Calculated properties

With r2SCAN meta-GGA, we obtain for the Ho-Tl compound Ho5Tl3 (Pnma, orthorhombic) a volume of 28.3 Å³/atom.

Calculations on cesium hafnium chloride (Cs3Hf2Cl9) (P6_3/mmc, hexagonal) with r2SCAN+rVV10 yield a volume of 29.6 Å³/atom.

Calculations on Sr2ScO3Cl (P4/nmm, tetragonal) with r2SCAN+rVV10 yield a volume of 16.6 Å³/atom.

With r2SCAN meta-GGA, we obtain for vanadium molybdenum nitride (VMo2N3) (P-62m, hexagonal) a volume of 9.6 Å³/atom.

Calculations on LiMnMo2O8 (C2/m) with r2SCAN+U yield a volume of 13.0 Å³/atom.

With r2SCAN meta-GGA, we obtain for the Rb-Na-Au compound Rb3NaAu4 (I-4m2, tetragonal) a volume of 34.0 Å³/atom.

Calculations on PSCl3 (P6_3mc, hexagonal) with r2SCAN+D4 yield a volume of 30.2 Å³/atom.

Experimentally, Pd2B (Pnnm) has a volume of 12.47 Å³/atom (diffraction). Calculations on Pd2B (Pnnm) with r2SCAN meta-GGA yield a volume of 12.7 Å³/atom.

Calculations on BaHgOTe (P6_3mc, hexagonal) with HSEsol yield a volume of 27.4 Å³/atom.

With r2SCAN meta-GGA, we obtain for rubidium nickel chloride (Rb4Ni3Cl10) (I4/mmm, tetragonal) a volume of 24.5 Å³/atom.

With r2SCAN+rVV10, we obtain for mercury oxide (Hg2O) (Pccn, orthorhombic) a volume of 20.1 Å³/atom.

With r2SCAN meta-GGA, we obtain for Ag3AsCl6 (P21/m) a volume of 25.4 Å³/atom.

With DFT (PBE), we obtain for Na2MnTeO6 (P2_1/c, monoclinic) a volume of 10.8 Å³/atom.

With r2SCAN+U, we obtain for copper nickel chromium oxide (Cu2NiCrO4) (P2/m, monoclinic) a volume of 10.8 Å³/atom.

With r2SCAN+rVV10, we obtain for potassium rhodium telluride (KRh2Te2) (I4/mmm, tetragonal) (NM calculation) a volume of 24.4 Å³/atom.

In the lab, U3Si (Pm-3m) shows a volume of 20.52 Å³/atom (diffraction). With DFT (PBE), we obtain for uranium silicide (U3Si) (Cmcm, orthorhombic) a volume of 19.6 Å³/atom.